First-principles data

Chevrel phase CaMo₆S₈ by DFT (PBEsol) → logarithmic mean energy of the phonons that couple 14.5 meV, London penetration depth without defects 154 nm, coherence length without defects 12 nm, spread of the superconducting gap over the Fermi surface 21 %, product of λ and the phonons' mean square energy 465 meV²
Cu₃BSe₄ in I4̄2m, No. 121 by HSE06 hybrid DFT → formation energy -0.2 eV per atom
Mg3VO4 in R-3m by Boltzmann equation in r²SCAN+U → share of the lattice thermal conductivity that is tunnelling between modes at 300 K by the Boltzmann equation in r2SCAN+U 1.18 %, mean width of the phonons, as a share of their frequency, at 300 K by the Boltzmann equation in r2SCAN+U 0.63 %
MnFeCoNiB4 in Pmm2 by r2SCAN meta-GGA → shear modulus 160 GPa, Young's modulus 400 GPa
KAg₃Au₂ in P6/mmm, No. 191, (213̄1) surface plane by r2SCAN meta-GGA → surface energy 0.7 J/m²
BeAlAsPo in R3m, No. 160 by r²SCAN+rVV10 → formation energy -0.3 eV per atom
wurtzite indium nitride in P6₃mc, No. 186 by r²SCAN with the gap of HSE06, with independent particles → film's extinction coefficient k at 365 nm 0.48, film's refractive index n at 365 nm 2.46
GaSiSbTe in R3m, No. 160 by HSE06+D3 → calculated band gap 0.2 eV
Rb₂HgGeTe₄ in C2/c, No. 15, temperature: 300 by Boltzmann equation in PET-MAD, on a structure that the potential relaxed and DFT didn't → mean width of the phonons, as a share of their frequency, at 300 K by the Boltzmann equation in a learned potential 10.70 %
W₄PCl₁₁ in C2/m, No. 12 by r²SCAN+U+rVV10 → bulk modulus 17 GPa
GaSbTe in Pnma, No. 62 by rev-vdW-DF2 → magnetic moment 0.0 μB per atom
TiMoC2 in I41/amd by r2SCAN meta-GGA → shear modulus 207 GPa, Young's modulus 508 GPa
RhIr₂Sn₃ in Amm2, No. 38 by r2SCAN meta-GGA → formation energy -0.3 eV per atom
WMo₆ in R3̄m, No. 166, (011̄2) surface plane by r²SCAN+D4 → work function 3.6 eV
TaNbN2 in P-6m2 by r2SCAN meta-GGA → formation energy -1.3 eV per atom
Cu₃TaTe₄ (copper tantalum telluride) in P4̄2m, No. 111 by r²SCANh → formation energy -0.3 eV per atom
Li₃Al₂Ge₃ in P6₃/mcm, No. 193 by r²SCAN, for the best-conducting or the mean polarisation → energy of the lowest plasmon for the best-conducting or the mean polarisation 14.97 eV
BaC3F in P-3m1 by r2SCAN meta-GGA → magnetic moment 0.0 μB per atom
LaSb₃Te₆ in R3m, No. 160, (0001) surface plane by r²SCAN+rVV10 → surface energy 0.2 J/m²
LaTiSbO₆ in P312, No. 149 by r²SCAN+U → formation energy -2.9 eV per atom
Zr₆MoTe₂ in P6̄2m, No. 189 by r²SCAN+rVV10 → calculated band gap 0.0 eV
ZnAl2SnN4 in I-4, temperature: 600, bands: hse06, doping: 21 by r²SCAN's bands fitted to HSE06's (with spin-orbit coupling) → band gap of the bands used, in HSE06 with spin-orbit coupling, negative for an overlap 3.08 eV
CdSbP in P4₁22, No. 91, temperature: 300 by Boltzmann equation in PBEsol → mean lattice thermal conductivity at 300 K by the Boltzmann equation in PBEsol 1.69 W/(m K), lattice thermal conductivity in its worst direction at 300 K by the Boltzmann equation in PBEsol 1.18 W/(m K), ratio of the best direction's lattice thermal conductivity to the worst's at 300 K by the Boltzmann equation in PBEsol 2.31, mean width of the phonons, as a share of their frequency, at 300 K by the Boltzmann equation in PBEsol 3.04 %, share of the lattice thermal conductivity that is tunnelling between modes at 300 K by the Boltzmann equation in PBEsol 7.64 %
Mo2AsTe4 in P-3m1, temperature: 300 by Boltzmann equation in the hybrid HSE06+D3 (remark: k-mesh untested) → mean lattice thermal conductivity at 300 K by the Boltzmann equation in HSE06 17.14 W/(m K), lattice thermal conductivity in its worst direction at 300 K by the Boltzmann equation in HSE06 1.92 W/(m K), ratio of the best direction's lattice thermal conductivity to the worst's at 300 K by the Boltzmann equation in HSE06 12.88
gamma-TiCu by r2SCAN meta-GGA → formation energy -0.1 eV per atom; vs expt.: formation enthalpy -22.2 kJ/mol (powder, calorimetry)
Lu₂Si₂O₇ (lutetium pyrosilicate) in P2₁/c, No. 14 by HSE06 hybrid DFT → volume 12 Å³ per atom; vs expt.: Lu2Si2O7 (C2/m): volume 12.51 Å³/atom (293 K, diffraction)
LiCuFeSnS₄ in I4̄, No. 82, (213) surface plane by r2SCAN meta-GGA (remark: may be polar) → surface energy 0.5 J/m²
HgSe₄ in P3₁21, No. 152, temperature: 600, bands: hse06, carriers: electrons, doping: 19 by derived from AMSET without the carriers' screening of phonons (r²SCAN's bands fitted to HSE06's, with spin-orbit coupling), and from the phonons' Boltzmann equation (r²SCAN+rVV10) → peak figure of merit with electrons at 600 K for the lattice scaled from 300 K 0.96
Ca₆Sn₂NH in Fm3̄m, No. 225, temperature: 600, bands: hse06, carriers: holes, doping: 19 by strained cells' stresses (r²SCAN) → longitudinal modulus, as AMSET was given it 100 GPa
Mg₂SnO₄ (magnesium orthostannate) in Cmmm, No. 65 by r²SCAN+rVV10 → formation energy -2.5 eV per atom
ZrTl₃ in I4/mmm, No. 139, (001) surface plane by r²SCAN+rVV10 → surface energy 0.7 J/m²
PdAl₂Te₄ in I4/m, No. 87 by HSE06+D3 → calculated least direct gap 1.73 eV, calculated band gap with spin-orbit coupling 1.31 eV, density 5.92 g/cm³, energy above competing phases 57 meV/atom